First-principles data

Q: What does r2SCAN meta-GGA give for triclinic RbLi2BiBr3Cl3 in P1?
A: The ΔE_f is -1.66 eV atom⁻¹.

Task: estimate the r2SCAN meta-GGA result for CaZn2Al2 in P4/mmm.
Answer: density of electronic states g(E) within roughly 0.2 eV on either side of the Fermi level 0.262 states/eV per atom, direction-averaged Drude plasma frequency 6.110 eV, Drude ħω_p (ab-plane component) 6.476 eV, bare c-axis plasma frequency ω_p,c 5.301 eV, (ρλ)_avg over directions 13.68 10⁻¹⁶ Ω m² and ρλ figure of merit for basal-plane transport 12.25 10⁻¹⁶ Ω m²

Q: What does HSE06 hybrid DFT give for Ti2PtPdGa2 in P-6m2 (at 8 GPa)?
A: The V/N is 14.4 A^3/atom.

Task: estimate the DFT (PBEsol) result for In2Ga3N5 in Imm2.
Answer: bulk modulus 162 GPa

Task: estimate the r2SCAN meta-GGA result for Be2ScWS3O3 in P1.
Answer: V/N 13.3 A^3/atom

Task: estimate the WC result for orthorhombic TaTiVCu in Ama2 (remark: doubtful: it includes the strain energy of another functional's geometry).
Answer: energy relative to the composition-weighted average of Ti2VCu and Ta2VCu in their P42/mmc forms -25.49 meV per atom

Task: estimate the GFN1-xTB (tight binding) result for rhombohedral tungsten disulphide (shear strain of +1.5% between the [1-100] and [11-20] directions).
Answer: theoretical direct gap E_g,dir 2.077 eV
Experimentally, unstrained WS2 (3R, R3m) has a smallest direct gap of 2.06 eV (77 K, A exciton transition energy, exciton binding not added).

Q: What does HSE06 hybrid DFT give for KLiMgTe2 in I-4m2?
A: The theoretical direct gap E_g,dir is 3.188 eV and the direction-averaged hole mass m_h (harmonic mean) is 0.682 m_0.

Q: What does CHGNet 0.3.0 (machine-learned potential) give for L12 Mn3Ge (-2.4% [001] uniaxial strain) (remark: without LO-TO splitting)?
A: The highest-frequency Γ mode without LO–TO splitting is 162 cm^-1.

Q: What does DFT-LDA give for cubic Ti3W5 in Im-3m?
A: The V/N is 15.2 A^3/atom.

Task: estimate the DD-RSH-CAM result for hexagonal magnesium nitride chloride in P6_3/mmc.
Answer: theoretical E_gap 4.33 eV

Q: What does MS-PBEl give for trigonal SnVS3Se in P3m1 (lattice parameters set to SnTaS3Se values)?
A: The net magnetic moment μ is 0.17 μB per atom.

Task: estimate the MACE-MPA-0 (machine-learned potential) result for monoclinic Th4SiGe3Se4 in C2/m (remark: doubtful: the cell and its end members may not have kept one structure).
Answer: energy relative to the composition-weighted average of ThSiSe and ThGeSe in their I4/mmm forms -1.594 meV per atom

Q: What does DFT (PBEsol) give for NiS in Fm-3m?
A: The ΔE_f is -0.32 eV atom⁻¹.
In experiments on NiS (α), the formation enthalpy is -0.425 eV/atom.

Q: What does MACE-MPA-0 (machine-learned potential) give for monoclinic Pb2GeSiTe8 in C2/m?
A: The V/N is 34.6 A^3/atom.

Task: estimate the RPA@r2SCAN result for monoclinic Li2GaScO4 in P2/m.
Answer: ΔE_f -2.69 eV atom⁻¹

Q: What does DFT-LDA give for orthorhombic barium platinate in Cmcm?
A: The theoretical E_gap is 0.65 eV.

Task: estimate the HSE06 hybrid DFT result for HgZnSeS in Cc (+2.4% uniaxial strain along [010], other dimensions held).
Answer: theoretical E_gap 1.13 eV

Task: estimate the HSE06 hybrid DFT result for orthorhombic BaIn2Te4 in Cccm.
Answer: V/N 38.8 A^3/atom

Task: estimate the MS2 result for tetragonal Sr2SeH2 in I4/mmm.
Answer: V/N 20.3 A^3/atom

Task: estimate the PET-MAD-S 1.6 (machine-learned potential) result for tetragonal Cs2AlBr5 in P4/mmm.
Answer: minimum optical phonon frequency ω_min at the Γ point (imaginary modes negative) -125.6 cm^-1

Task: estimate the HSE06 hybrid DFT result for tetragonal MgIrGa in I4mm ((001) in-plane biaxial strain of +1%).
Answer: minimum optical phonon frequency ω_min at the Γ point (imaginary modes negative) 166.8 cm^-1

Q: What does r2SCAN meta-GGA give for SnSi3GeO9 in C2?
A: The static dielectric constant is 16.1.

Q: What does DFT (PBEsol) give for Fr2Na3I2Cl3 in Cm?
A: The V/N is 35.6 A^3/atom.

Task: estimate the r2SCAN+rVV10 result for Mo2STe3 in P-3m1.
Answer: minimum optical phonon frequency ω_min at the Γ point (imaginary modes negative) 15.65 cm^-1

Task: estimate the DFT (PBEsol) result for orthorhombic Li2TaNbO6 in Imm2.
Answer: electron effective mass 0.54 m_0

Task: estimate the PET-MAD-S 1.6 (machine-learned potential) result for ZrWSn2Se4S4 in P-1.
Answer: bulk modulus 36 GPa

Task: estimate the r2SCAN meta-GGA result for B2 iron monoaluminide.
Answer: lattice parameter a 2.851 Å, ρ_calc 5.938 g/cm^3 and nearest-neighbor distance averaged over all atoms 2.469 Å
When it is measured, a = 2.908 Å (CsCl type, powder diffraction) and the density is 5.6 g/cm³.

Q: What does GW (G0W0 from r2SCAN) give for tetragonal LiCd2AlSe4 in I-4 (under 2 GPa pressure)?
A: The theoretical E_gap is 3.19 eV.

Task: estimate the vdW-DF2 result for hexagonal ScAlCO in P6_3mc.
Answer: V/N 12.2 A^3/atom
In the lab, ScAlCO (R-3m) shows a volume of 11.55 Å³/atom (293 K, diffraction).

Task: estimate the SevenNet-l3i5 (machine-learned potential) result for tetragonal Mg4Au3Ga in P4/mmm.
Answer: elastic stiffness c44 17.81 GPa and ν (Hill average) 0.438

Q: What does HSE06 hybrid DFT give for triclinic MgBi4O8 in P-1?
A: The ΔE_f is -1.20 eV atom⁻¹.